DFT results

rhenium ditelluride (ReTe₂), two-dimensional structure by HISS -> theoretical maximum bandgap in the neighbourhood of the Fermi energy 1.668 eV, theoretical HOMO-LUMO gap 1.668 eV
NaCaLaF₆ (space group P3) by r²SCAN+D3(BJ) -> theoretical maximum bandgap in the neighbourhood of the Fermi energy 7.480 eV, theoretical HOMO-LUMO gap 7.480 eV
Ba₆Ni₅O₁₅ (space group R32), neutral Ni vacancy (V_Ni) (site 2 of 3), 26-atom host supercell by CAM-B3LYP (remark: doubtful: the cells may be in different spin or electronic states, so their differences needn't come from the stated change) -> theoretical maximum bandgap in the neighbourhood of the Fermi energy 2.925 eV, theoretical HOMO-LUMO gap 2.925 eV, maximum spin magnetic moment on a single atom 0.543 μ_B
α-GeTe (space group R3m), Sn substituting for Ge, 1 in 27 by HSE06 -> theoretical maximum bandgap in the neighbourhood of the Fermi energy 0.830 eV, theoretical HOMO-LUMO gap 0.830 eV; vs measured: undoped GeTe (distorted rock salt, R3m): band gap 0.6 eV
KTaO3 (space group Pm-3m), As substituting for Ta, 12.5% As by GW (G0W0 from PBE) -> theoretical maximum bandgap in the neighbourhood of the Fermi energy 3.133 eV, theoretical HOMO-LUMO gap 3.133 eV; vs measured: undoped KTaO3 (perovskite, Pm-3m): band gap 3.6 eV
In₄Ga₃As₃Sb₄ (space group P1), P substituting for As (P_As) (next to 4 In), 1 of 6 replaced by HSE06 -> theoretical maximum bandgap in the neighbourhood of the Fermi energy 0.407 eV, theoretical HOMO-LUMO gap 0.407 eV
Ga₂AlN₃ (space group Cc), P substituting for N (P_N) (site 2 of 3), 1 of 24 replaced by HSE06 -> theoretical maximum bandgap in the neighbourhood of the Fermi energy 3.381 eV, theoretical HOMO-LUMO gap 3.381 eV; vs measured: Ga2AlN3 (alloy, P63mc): band gap 4.09 eV (film, photoluminescence peak)
Cs3ReO4 (space group Imm2), Tc substituting for Re, 1 in 4 by DD-r²SCANH -> theoretical maximum bandgap in the neighbourhood of the Fermi energy 3.722 eV, theoretical HOMO-LUMO gap 3.722 eV
keatite (silica) (space group P4₃2₁2), Fe substituting for Si (Fe_Si) (site 1 of 2), 1 of 12 replaced by HSE06 -> theoretical maximum bandgap in the neighbourhood of the Fermi energy 2.340 eV, theoretical HOMO-LUMO gap 2.211 eV, cell spin magnetic moment 4 μ_B, maximum spin magnetic moment on a single atom 3.447 μ_B; vs measured: undoped SiO2 (quartz, P3121): band gap 9.0 eV (approximate)
BiSF (space group P6₃mc) by AM05 -> theoretical maximum bandgap in the neighbourhood of the Fermi energy 1.671 eV, theoretical HOMO-LUMO gap 1.671 eV
LaCuSe₂ (space group P2₁/c) by HSE06 -> theoretical maximum bandgap in the neighbourhood of the Fermi energy 1.722 eV, theoretical HOMO-LUMO gap 1.722 eV
La₂CN₃Cl (space group Cmmm), S substituting for Cl (S_Cl), 1 of 4 replaced by HSE06 (remark: doubtful: a missing or small moment may come from starting with too little spin, or none) -> theoretical maximum bandgap in the neighbourhood of the Fermi energy 2.655 eV, theoretical HOMO-LUMO gap 0.000 eV, cell spin magnetic moment 0.000 μ_B, maximum spin magnetic moment on a single atom 0.000 μ_B
lithium manganese(III) oxide (LiMnO₂) (space group Fddd), Cd substituting for Li (Cd_Li), 1 of 8 replaced by HSE06 -> theoretical maximum bandgap in the neighbourhood of the Fermi energy 1.829 eV, theoretical HOMO-LUMO gap 1.829 eV, cell spin magnetic moment 1 μ_B, maximum spin magnetic moment on a single atom 4.353 μ_B
monoclinic aluminum niobate, Cd substituting for Nb (Cd_Nb), 16.7% Cd-doped by HSE06 -> theoretical maximum bandgap in the neighbourhood of the Fermi energy 1.811 eV, theoretical HOMO-LUMO gap 0.609 eV, cell spin magnetic moment 1 μ_B, maximum spin magnetic moment on a single atom 0.866 μ_B
Cs2CaMnF6 (space group Fm-3m), O substituting for F, 1 in 18 by r2SCAN -> theoretical maximum bandgap in the neighbourhood of the Fermi energy 1.417 eV, theoretical HOMO-LUMO gap 1.417 eV
chalcopyrite CuAlSe2 (space group I-42d), Sc substituting for Cu, 1 in 8 by r2SCAN (remark: doubtful: the moment doesn't fit the electron count, so bands are partly filled on this k-mesh) -> theoretical maximum bandgap in the neighbourhood of the Fermi energy 1.440 eV, theoretical HOMO-LUMO gap 0.000 eV; vs measured: undoped CuAlSe2 (I-42d): band gap 2.6 eV
Ba₂LuInSe₅ (space group P2₁), neutral In antisite on the Lu site (In_Lu), 36-atom host supercell by HSE06 -> theoretical maximum bandgap in the neighbourhood of the Fermi energy 2.036 eV, theoretical HOMO-LUMO gap 2.036 eV
Al₂B₄N₅P (space group P1), S substituting for N (S_N) (site 2 of 3), 1 of 15 replaced by r²SCAN+D3(BJ) -> theoretical maximum bandgap in the neighbourhood of the Fermi energy 1.404 eV, theoretical HOMO-LUMO gap 0.023 eV
alpha-lithium oxide, Cd substituting for Li (Cd_Li), 2.5% Cd-doped by r2SCAN -> theoretical maximum bandgap in the neighbourhood of the Fermi energy 3.617 eV, theoretical HOMO-LUMO gap 0.546 eV; vs measured: undoped Li2O (Fm-3m): band gap 8.0 eV (single crystal)
Sc₂CoSnO₆ (space group R3), neutral Sc antisite on the Co site (Sc_Co), 40-atom host supercell by LDA (remark: doubtful) -> theoretical maximum bandgap in the neighbourhood of the Fermi energy 0.770 eV
Cs₂RbGaF₆ (space group Fm3̄m), Se substituting for F (Se_F), 1 of 18 replaced by TPSSh -> theoretical maximum bandgap in the neighbourhood of the Fermi energy 4.099 eV, theoretical HOMO-LUMO gap 0.000 eV, cell spin magnetic moment 1 μ_B, maximum spin magnetic moment on a single atom 0.545 μ_B
Zr6Si2O15F (space group Cm), far pair by GW (G0W0 from r²SCAN) (remark: doubtful: the cells may differ in a second way, such as a distortion that only some of them made, so their differences needn't come from the stated change) -> theoretical maximum bandgap in the neighbourhood of the Fermi energy 3.860 eV, theoretical HOMO-LUMO gap 0.955 eV
BeHg3Te4 (space group I-42m), Au substituting for Hg (site 2 of 2), 1 in 12 by HSE06 -> theoretical maximum bandgap in the neighbourhood of the Fermi energy 0.667 eV, theoretical HOMO-LUMO gap 0.000 eV
MgCd₂Hg₄Te₇ (space group P1), Al substituting for Hg (Al_Hg) (site 2 of 4), 1 of 8 replaced by HSE06 -> theoretical maximum bandgap in the neighbourhood of the Fermi energy 0.783 eV, theoretical HOMO-LUMO gap 0.000 eV